{"compound": "Ca1 Ga2 Y1", "space_group": "P4/mmm", "method": "r2SCAN meta-GGA", "mean Bader basin volume (Ca) [Å³]": 14.6, "mean Bader basin volume (Y) [Å³]": 17.4, "mean Bader basin volume (Ga) [Å³]": 30.9}
{"compound": "La2 Rh1 Si3", "space_group": "Fmmm", "method": "r2SCAN meta-GGA", "mean interband ε2 from 800 to 2500 nm": 27}
{"compound": "Al2 Cr1 In1 Se6", "space_group": "C2/c", "method": "r2SCAN meta-GGA", "bulk modulus [GPa]": 63}
{"compound": "Au6 Ge1 Mg1", "space_group": "P4/mmm", "method": "r2SCAN meta-GGA", "volume [Å³/atom]": 17.6}
{"compound": "PuSi2", "space_group": "I41/amd", "method": "r2SCAN meta-GGA", "volume [Å³/atom]": 18.9, "lab value": "volume 17.99 Å³/atom (diffraction)"}
{"compound": "Al3 Ti1 Zr5", "space_group": "P63/mcm", "method": "r2SCAN meta-GGA", "volume [Å³/atom]": 20.1}
{"compound": "CoZrBr6", "space_group": "C2/c", "method": "HSE06 hybrid DFT", "sizes of the largest moments within atomic spheres (Co) [μB]": 2.68}
{"compound": "Ga4 La3 Rh4", "space_group": "I-43m", "method": "r2SCAN meta-GGA", "nearest neighbours (Rh–Ga) [Å]": 2.40, "nearest neighbours (La–Ga) [Å]": 3.16}
{"compound": "CaLa2Ir2", "space_group": "P4/mbm", "method": "r2SCAN meta-GGA", "elastic constant (C11) [GPa]": 104, "elastic constant (C12) [GPa]": 64.1, "elastic constant (C13) [GPa]": 61.8, "elastic constant (C33) [GPa]": 122, "elastic constant (C44) [GPa]": 19.7, "elastic constant (C66) [GPa]": 30.5}
{"compound": "Cl5 Fe1 Ni1", "space_group": "C2/c", "method": "r2SCAN+U+rVV10 shifted to the HSE06 gap", "refractive index at 589 nm (at 3° from a)": 2.04, "refractive index at 589 nm (along b)": 2.15, "refractive index at 589 nm (nearly perpendicular to the ab plane)": 2.20}
{"compound": "B3 Ir1 V1", "space_group": "Cmcm", "method": "r2SCAN meta-GGA", "plasma frequency [eV]": 3.67, "rms Fermi velocity [×10⁵ m/s]": 3.77, "resistivity times mean free path [×10⁻¹⁶ Ω m²]": 15.1, "lowest plasma frequency [eV]": 2.53, "highest plasma frequency [eV]": 4.21, "resistivity times mean free path along best axis [×10⁻¹⁶ Ω m²]": 11.7}
{"compound": "Cl9 P1 Re1", "space_group": "P-1", "method": "r2SCAN+rVV10", "volume [Å³/atom]": 24.8}
{"compound": "Ru3Zn", "space_group": "P-6m2", "method": "r2SCAN meta-GGA", "absorption of a small sphere in water (400 to 700 nm) [μm²/μm³]": 6.8, "absorption of a small sphere in water (700 to 1350 nm) [μm²/μm³]": 2.3}
{"compound": "Ba3RhZn2", "space_group": "Pnma", "method": "r2SCAN meta-GGA", "volume [Å³/atom]": 34.3}
{"compound": "Cl6 Na1 Y1 Zn1", "space_group": "P-31c", "method": "r2SCAN+rVV10", "mean electron mass [m_e]": 1.50}
{"compound": "Ba5 Bi5 Sb2", "space_group": "C2/m", "method": "r2SCAN+rVV10", "states at Fermi level with spin-orbit coupling [per eV per atom]": 0.36}
{"compound": "Au2 Rh1 Zr1", "space_group": "I-4m2", "method": "r2SCAN meta-GGA", "width of hyperbolic range [eV]": 0.04, "mean interband ε2 from 800 to 2500 nm": 9.8}
{"compound": "Ca3 Ge4 Pt2 Rh2", "space_group": "Immm", "method": "r2SCAN meta-GGA", "interband ε2 (0.5 eV)": 64, "interband ε2 (0.75 eV)": 37, "interband ε2 (1 eV)": 27, "interband ε2 (1.25 eV)": 28, "interband ε2 (1.5 eV)": 24, "interband ε2 (2 eV)": 15}
{"compound": "Ho1 Rb3 Sc2 Te6", "space_group": "C2/m", "method": "HSE06 hybrid DFT", "remark": "4f levels left out", "calculated least direct gap [eV]": 2.41}
{"compound": "As1 Cu1 Zr2", "space_group": "Amm2", "method": "r2SCAN meta-GGA", "electrons per atom (filled shells, As 4p)": 3.9, "band centre from the Fermi level (filled shells, As 4p) [eV]": -4.25}
{"compound": "Np1 O5 Rb1 Ti1", "space_group": "C2/c", "method": "r2SCAN+U", "magnetisation [T]": 0.17}
{"compound": "Ni4 Pt3", "space_group": "I4/mmm", "method": "r2SCAN meta-GGA", "bulk modulus [GPa]": 234}
{"compound": "In1 Nb1 Ti2", "space_group": "P4/mmm", "method": "r2SCAN meta-GGA", "field gradient Vzz (Ti) [×10²¹ V/m²]": 0.54, "field gradient's asymmetry (Ti)": 0.00, "quadrupole coupling size (Ti) [MHz]": 3.20, "highest NQR line (Ti) [MHz]": 0.686, "field gradient Vzz (Nb) [×10²¹ V/m²]": 9.48, "field gradient's asymmetry (Nb)": 0.00}
{"compound": "Ni5 Pr1", "space_group": "P6/mmm", "method": "r2SCAN meta-GGA", "elastic constant (C11) [GPa]": 230, "elastic constant (C12) [GPa]": 117, "elastic constant (C13) [GPa]": 98.2, "elastic constant (C33) [GPa]": 292, "elastic constant (C44) [GPa]": 71.4}
{"compound": "Bi2 Cs1 Na1 Pd1", "space_group": "Cmcm", "method": "r2SCAN+rVV10", "mean electron mass [m_e]": 0.27}
{"compound": "monoclinic yttrium oxyhydroxide", "method": "r2SCAN+SOC", "valence spin splitting [meV]": 0.00, "valence spin splitting coefficient α [eV Å]": 0.00, "conduction spin splitting [meV]": 0.00, "conduction spin splitting coefficient α [eV Å]": 0.00}
{"compound": "LiPb2InBr6", "space_group": "R3", "method": "r2SCAN+rVV10", "electron density of states mass [m_e]": 1.1, "effective density of conduction states at 300 K [per cm³]": 2.8e+19, "distance to the next conduction band [eV]": 0.09, "hole mass [m_e]": 3.4, "hole density of states mass [m_e]": 4.9, "effective density of valence states at 300 K [per cm³]": 2.7e+20}
{"compound": "Ir5Zn2GeB2", "space_group": "P4/mbm", "method": "r2SCAN meta-GGA", "interband ε2 (3 eV)": 14, "interband ε2 (5 eV)": 10}
{"compound": "Cr1 Po2", "space_group": "Pnnm", "method": "r2SCAN+rVV10", "mean Bader charge (Cr) [e]": 0.82, "mean Bader charge (Po) [e]": -0.41}
{"compound": "LaMg11Ag", "space_group": "C2/m", "method": "r2SCAN meta-GGA", "mean Bader charge (La) [e]": 1.10, "mean Bader charge (Ag) [e]": -4.86}
{"compound": "Cs2 Hf1 Pm2 Te6", "space_group": "C2/m", "method": "r2SCAN+rVV10", "electron mass (along b) [m_e]": 0.31, "electron mass (at 9° from the normal to the bc plane) [m_e]": 0.85, "electron mass (at 9° from c) [m_e]": 1.9}
{"compound": "Au3 Cu3 Pt2", "space_group": "Immm", "method": "r2SCAN meta-GGA", "shear modulus [GPa]": 40.3, "Young's modulus [GPa]": 112, "Poisson ratio": 0.40, "density [g/cm³]": 16.4, "hydrostatic bulk modulus [GPa]": 179, "universal anisotropy index": 1.4}